Computed values

HSE06@PBE gives a ZB gallium monoarsenide(110) slab (10.2 Å film) an ionization potential of 5.28 eV. As measured, it has an ionisation energy of 5.47 eV (single crystal, (110) face, cleaved surface, photoelectric yield spectra). r²SCAN gives a nanosheet of Tl<sub>2</sub>O (dithallium oxide) an electron affinity (EA) of 3.74 eV. PBEsol predicts that a (110)-oriented surface of Mn-Zn-Al compound Mn<sub>2</sub>ZnAl in P4/mmm (3.8 Å film) has a surface energy per unit area of 2.02 J/m2. SCAN gives α-germanium(II) selenide a calculated width of the largest electronic gap close to E<sub>F</sub> of 0.775 eV and a calculated E<sub>gap</sub> (HOMO-LUMO) of 0.775 eV. As measured, GeSe (Pnma) has a band gap of 1.0 eV (single crystal, optical absorption). PBE predicts that a rock-salt yttrium monosulphide(001) slab (8.3 Å film) has a DOS within ~0.2 eV of E<sub>F</sub> of 0.343 states/eV per atom. PBE predicts that a Heusler FeCo<sub>2</sub>Ge(110) slab in Fm-3m (6.0 Å film) has an electron work function of 4.54 eV. LDA predicts that Sb replacing Si (Sb<sub>Si</sub>) (site 1 of 4) in titanium platinum palladium silicide (TiPt<sub>2</sub>PdSi<sub>4</sub>) in Pm (12.5% Sb) has a DOS within ~0.4 eV of E<sub>F</sub> of 0.530 states/eV per atom. PET-MAD-S 1.6 (machine-learned potential) gives PdAu2 in I4/mmm an enthalpy of formation of -0.07 eV/atom.